Simulation summary

Compound; Symmetry; Theory; Volume by a learned potential, on a structure that it relaxed and DFT didn't [Å³ per atom]; Formation energy by a learned potential, on a structure that it relaxed and DFT didn't [eV per atom]; Energy above rivals by a learned potential, on a structure that it relaxed and DFT didn't [meV per atom]; measured
hexagonal Ir₃Mn₃GeB₂; P6̄2m, no. 189; a learned potential, on a structure that the potential relaxed and DFT didn't; 12.77; -0.235; 103; -
tetragonal Al₈AgFe₄; I4/mmm, no. 139; a learned potential, on a structure that the potential relaxed and DFT didn't; 14.36; -0.169; 115; -
monoclinic CrBa₂F₆; C2/m, no. 12; a learned potential, on a structure that the potential relaxed and DFT didn't; 17.01; -3.596; 116; -
monoclinic FeCoAsO₅; C2/c, no. 15; a learned potential, on a structure that the potential relaxed and DFT didn't; 11.65; -1.550; 23; -
trigonal CuBiTeBr₂; P3m1, no. 156; a learned potential, on a structure that the potential relaxed and DFT didn't; 29.40; -0.427; 11; -
rhombohedral MoFeS₃O₁₂; R3̄, no. 148; a learned potential, on a structure that the potential relaxed and DFT didn't; 13.07; -1.594; 6; -
monoclinic Sn₂NaCs; P2₁/c, no. 14; a learned potential, on a structure that the potential relaxed and DFT didn't; 40.59; -0.285; 39; -
monoclinic Ni₃BiO₆; C2/m, no. 12; a learned potential, on a structure that the potential relaxed and DFT didn't; 11.08; -0.913; 150; -
Zr6Fe14Co8Be; Fm-3m; a learned potential, on a structure that the potential relaxed and DFT didn't; 13.31; -0.178; 34; -
Rb2Be2C2O7; R-3m; a learned potential, on a structure that the potential relaxed and DFT didn't; 12.22; -2.007; 266; -
cubic Nb₂MgN₄; Fd3̄m, no. 227; a learned potential, on a structure that the potential relaxed and DFT didn't; 12.02; -0.944; 102; -
rhombohedral potassium tetrachloroferrate(III); R3, no. 146; a learned potential, on a structure that the potential relaxed and DFT didn't; 24.56; -1.447; 82; KFeCl4 (P21): volume 29.37 Å³/atom (293 K, diffraction)
Ti8P15; Pm; a learned potential, on a structure that the potential relaxed and DFT didn't; 14.41; -0.844; 38; -
orthorhombic CoScB; Pnma, no. 62; a learned potential, on a structure that the potential relaxed and DFT didn't; 11.91; -0.506; 108; -
triclinic Ni₅Tl₆P₄O₁₈; P1̄, no. 2; a learned potential, on a structure that the potential relaxed and DFT didn't; 14.58; -1.714; 52; -
tetragonal BeY₂B₂O₇; P4̄2₁m, no. 113; a learned potential, on a structure that the potential relaxed and DFT didn't; 9.56; -3.438; 17; -
CsC8P; Pnma; a learned potential, on a structure that the potential relaxed and DFT didn't; 14.72; -0.026; 88; -
NaVO3; R3c; a learned potential, on a structure that the potential relaxed and DFT didn't; 10.73; -2.346; 59; "NaVO3 (C2/c): formation enthalpy -1147.7 kJ/mol (298 K); NaVO3 (Cc): volume 13.74 Å³/atom (diffraction)"
Er11Au3; P21/m; a learned potential, on a structure that the potential relaxed and DFT didn't; 26.31; -0.357; 44; -
triclinic OsGd₂O₇; P1̄, no. 2; a learned potential, on a structure that the potential relaxed and DFT didn't; 14.03; -2.285; 89; -